Simulation summary

HSE06@PBE gives Ba₂LaNbO₆ (No. 12) (+3% uniaxial strain along [001]) a calculated band gap of 4.9 eV.
SCAN predicts that Pd4Al3Sn (R3) has a density of states within about 0.2 eV of the Fermi level of 0.195 states/eV per atom.
DFT-PBEsol gives a 2D form of MoSe₂ an electron affinity of 4.0 eV.
DFT-r2SCAN predicts that TaNbAs2 (Imm2) (-1% biaxial strain in the (001) plane) (remark: without LO-TO splitting) has a highest zone-center phonon of 271 cm-1.
DFT (LDA) gives Cs₂TlNiF₆ (No. 225) (at 15 GPa) a volume of 14 Å³/atom.
DFT-PBEsol predicts that rock-salt TiN (Fm-3m) (+2% biaxial strain in the (110) plane) has a volume of 10 Å³/atom. Experiment gives unstrained TiN (Fm-3m) a volume of 9.51 Å³/atom (diffraction).
DFT-PBE predicts that rock-salt InN (Fm-3m) (-1.6% uniaxial strain along [001]) has a volume of 13 Å³/atom. Experiment gives unstrained InN (P63mc) a volume of 15.39 Å³/atom (diffraction).
DFT-PBE predicts that BaCaLuAsO₆ (No. 216) has a volume of 13 Å³/atom.
MACE-MPA-0+D3(BJ) (machine-learned potential) gives ordered Sn₀.₈Ge₀.₂Se₂ (No. 164) (-1.2% uniaxial strain along [1-100]) a volume of 25 Å³/atom.
DFT-PBEsol predicts that W₂MoGe₂Si₄ (No. 8) (-4.5% uniaxial strain along [010], other dimensions held) has a density of states within about 0.2 eV of the Fermi level of 0.174 states/eV per atom, an energy relative to the unstrained cell of 38.77 meV/atom and a uniaxial stress, positive in tension of -20.67 GPa.
MACE-MPA-0 (machine-learned potential) predicts that Mn₃FeGe₄ (No. 146) has a bulk modulus of 108 GPa.
PET-OMat-S (machine-learned potential) gives a 2D form of InTe (-2% biaxial strain in its plane) a lowest optical phonon at the zone centre (negative if imaginary) of 27.62 cm⁻¹.
DFT-r2SCAN gives Ti2CN (P-6m2) a density of states within about 0.2 eV of the Fermi level of 0.356 states/eV per atom.
PBE+U gives Ag₂TlVO₄ (No. 31) a largest spin moment on one atom of 0.000 μB.
DFT-PBE gives ordered Sn₀.₅Si₀.₅C (No. 156) a hole mass (harmonic mean over directions) of 0.516 m_e.
HSEsol gives Pb2ZrTiO6 (I4mm) a calculated band gap of 3.3 eV.
DFT-PBE gives Y₂AlBN₄ (No. 8) (at 5 GPa) a calculated band gap of 1.9 eV.
DFT-PBE gives α-Si₃N₄ (+4.5% shear strain between [11-20] and [0001]) a mean distance to the nearest neighbour of 1.738 Å, a shortest distance from Si to its first shell of neighbours of 1.727 Å and a longest distance from Si to its first shell of neighbours of 1.768 Å.
DFT-PBEsol predicts that Ag2InGe (Fm-3m) has a formation energy of 0.1 eV/atom.
GFN1-xTB (tight binding) gives NbWS₄ (No. 8) (-4.5% uniaxial strain along [010]) a density of states within about 0.2 eV of the Fermi level of 0.619 states/eV per atom, an energy relative to the unstrained cell of 16.84 meV/atom and a uniaxial stress, positive in tension of -8.113 GPa.
DFT (LDA) gives Pt (No. 225) a bulk modulus of 303 GPa. In the lab, Pt (Fm-3m) shows a bulk modulus of 275.3 GPa.
DFT-PBEsol gives SrCaAl₂O₆ (No. 123) (at 9 GPa) a density of states within about 0.2 eV of the Fermi level of 0.634 states/eV per atom.
DFT (LDA) predicts that P₂SiWO₈ (No. 6) has a calculated smallest direct gap of 1.136 eV.
DFT-HSE06 gives Al₄TeSeS₂ (No. 156) (+1% biaxial strain in the (0001) plane) (remark: doubtful: it includes the strain energy of another functional's geometry) an energy relative to the unstrained cell of -3.710 meV/atom.
DFT-PBEsol predicts that L12 TiNi3 (Pm-3m) has a density of states within about 0.2 eV of the Fermi level of 0.493 states/eV per atom, a mean Fermi velocity of 1.906 10⁵ m/s, a shear modulus (Hill average) of 107.1 GPa, a Young's modulus (Hill average) of 275.2 GPa, an elastic constant C11 of 318.4 GPa and an elastic constant C12 of 161.5 GPa.
DFT-PBEsol gives Y₂O₃ (No. 191) (started as P321) a density of 4.129 g/cm³, a mean distance to the nearest neighbour of 2.275 Å, a lattice constant a of 5.889 Å, a lattice constant c of 3.024 Å and a shortest distance from Y to another atom of 2.275 Å. Experiment gives Y2O3 (Ia-3) a density of 5.01 g/cm³ (theoretical density).
DFT-PBE predicts that TlBi (No. 221) has a density of states within about 0.2 eV of the Fermi level of 0.595 states/eV per atom.
SevenNet-l3i5 (machine-learned potential) predicts that Mg5ZnO6 (P2/m) (-3.6% uniaxial strain along [001]) has an energy relative to the unstrained cell of 10.16 meV/atom and a uniaxial stress, positive in tension of -9.205 GPa.
DFT-PBE predicts that Tl₂InGaSe₄ (No. 121) (+1.5% uniaxial strain along [001]) has an energy relative to the unstrained cell of 1.292 meV/atom and a uniaxial stress, positive in tension of 0.990 GPa.
SevenNet-l3i5 (machine-learned potential) predicts that PbZn₃Se₂Te₂ (No. 6) (remark: without LO-TO splitting) has a highest zone-center phonon of 196 cm-1.
PBE+D3(BJ) predicts that W₂Mo₂SSe₇ (No. 156) (-0.8% biaxial strain in the (0001) plane) has a lattice constant a of 3.237 Å, a lattice constant c of 25.42 Å, a density of 8.238 g/cm³, a mean distance to the nearest neighbour of 2.507 Å, a shortest distance from S to its first shell of neighbours of 2.410 Å and a longest distance from S to its first shell of neighbours of 2.410 Å.
DFT-r2SCAN predicts that ordered Si₀.₅Ge₀.₅ (No. 156) has a calculated band gap of 0.6 eV. Experimentally, Si0.5Ge0.5 (alloy, amorphous) has an optical gap of 1.45 eV (film, hydrogenated a-Si,Ge:H, about 50 at.% Ge, glow discharge, Tauc plot).